Simulation summary

r2SCAN+rVV10 gives RbH2IBr2 (space group Cm) a ΔEf of -0.75 eV per atom.

r²SCAN predicts that KCuO (space group I4/mmm) has a computed Kane energy parameter of the lowest vertical band-to-band transition of 0.00 eV.

r²SCAN gives Sc2TcRh (space group Fm-3m) a density ρ of 7.26 g/cm³, a ΔE vs. competing phases of 125 meV atom⁻¹, an E_coh of 5.48 eV per atom and a density of states at the Fermi level of 0.85 per eV per atom.

r²SCAN gives Li2CdSiO4 (space group I-42m) an ε_inf of 3.12, a lowest Γ-point optical vibrational wavenumber of 123 cm⁻¹, a highest zone-centre vibrational frequency including the LO shift of 984 cm⁻¹ and a mean polar phonon frequency of 205 cm⁻¹.

r²SCAN gives Pd2Tl (space group P63/mmc) a spin polarization P of the electric current (P < 0 for minority spin) of 0.0 %.

Boltzmann equation in PET-MAD, on a structure that the potential relaxed and DFT didn't gives CuReN2 (space group P63/mmc) (temperature: 300) an orientationally averaged κph at room temperature from the BTE with MLIP force constants of 82.46 W m⁻¹ K⁻¹, a lattice contribution to the thermal conductivity at room temperature, maximum over all directions (Boltzmann transport, machine-learnt potential) of 85.26 W m⁻¹ K⁻¹, a MLIP-BTE phonon thermal conductivity at room temperature, minimised over all directions of 76.84 W m⁻¹ K⁻¹, a ratio of κL along the most conductive direction to that along the least conductive at room temperature (Boltzmann transport, ML interatomic potential) of 1.11, an orientation-averaged phonon thermal conductivity at room temperature excluding phonon-isotope scattering (BTE with MLIP force constants) of 87.61 W m⁻¹ K⁻¹ and a mean ratio of phonon linewidth to phonon frequency at room temperature from the Boltzmann equation with MLIP force constants of 0.4 %.

In experiments on Cs2GeF6 (Fm-3m), the density is 4.1 g/cm³ (I1_1). r²SCAN predicts that Cs2GeF6 (space group Fm-3m) has a density ρ of 4.15 g/cm³, a ΔE vs. competing phases of -65 meV atom⁻¹ and an E_coh of 4.19 eV per atom.

In the lab, Ba2ZnS3 (Pnma) shows a volume of 26.74 Å³/atom (diffraction). r²SCAN predicts that Ba2ZnS3 (space group Pnma) has a cell volume per atom of 26.9 Å^3/atom.

r2SCAN+rVV10 gives LuTe3 (space group P4/nmm) a ΔEf of -0.93 eV per atom.

r²SCAN predicts that Pd3BeH (space group P4/mmm) has a r2SCAN electron-phonon resistivity at room temperature in the lowest-resistivity direction of 13.45 μΩ-cm.

r²SCAN gives Tl2WO4 (space group P-3m1) an ε_inf of 4.00, a lowest Γ-point optical vibrational wavenumber of -72 cm⁻¹ and a highest zone-centre vibrational frequency including the LO shift of 944 cm⁻¹.

HSE06 predicts that Sr4OI6 (space group P63mc) has a computed smallest direct gap of 4.79 eV and a computed SOC-corrected band gap of 4.57 eV.

r²SCAN predicts that LiBiPd2O4 (space group P4/nmm) has a density ρ of 7.86 g/cm³, a ΔE vs. competing phases of -38 meV atom⁻¹ and an E_coh of 4.08 eV per atom.

r2SCAN+rVV10 predicts that NH4InBr2 (space group P-42m) has a ΔEf of -0.62 eV per atom.

r2SCAN, of the electrons alone, at long wavelengths predicts that CaTaO2N (space group P212121) has a birefringence δ of 0.413 and a refractive index of 2.505.

r2SCAN+rVV10 gives Hg2Zn2TeSe3 (space group C2) a density ρ of 6.95 g/cm³, a ΔE vs. competing phases of 47 meV atom⁻¹ and an E_coh of 2.40 eV per atom.

r2SCAN+D4, for the best-conducting or the mean polarisation gives Ac2GeTe7 (space group Cmm2) a ħω_p of the lowest plasmon (most conductive polarisation or polarisation average) of 15.46 eV.

r2SCAN, from the optical spectrum gives Y3Ni (space group Cmcm) a Drude plasma frequency of 2.23 eV.

r²SCAN predicts that Na3Sm2(BO3)3 (space group Ima2) has a maximum thickness-extensional electromechanical coupling k_t² of 5.2 %, a piezoelectric charge coefficient d33 along the direction of its maximum of 14.7 pC/N, a piezoelectric coefficient e33 along the direction of its maximum of 1.14 C/m2, a max. clamped-film piezoelectric constant e31,f of 1.29 C/m2, a g33,max of 84.6 mV m/N and a highest thin-film figure of merit for energy harvesting (e31,f²/ε) of 9.9 GPa.

r²SCAN predicts that ScCl3 (space group P63/mcm) (remark: without LO-TO splitting) has a highest phonon wavenumber at q = 0 (without LO–TO splitting) of 409 cm⁻¹.

PBE predicts that Ta2B2O7(C2O4) (space group Cm) has a ΔEf of -2.18 eV per atom.

r²SCAN predicts that CsLuS2 (space group R-3m) (remark: without LO-TO splitting) has a highest phonon wavenumber at q = 0 (without LO–TO splitting) of 284 cm⁻¹.

r2SCAN, of the electrons alone, at long wavelengths predicts that chalcopyrite CdSiAs2 has a refractive index of 3.365 and a birefringence δ of 0.019.

r²SCAN gives BiHgO2I (space group P4mm) an electron density-of-states effective mass of 0.64 m0, a m*e along the lightest axis of 0.33 m0, a largest principal value of the conduction-band effective mass tensor of 2.87 m0, an interband spacing to the next-higher band at the electron band edge of 1.63 eV, a hole DOS mass of 4.31 m0 and a hole effective mass in the lightest direction of 0.94 m0.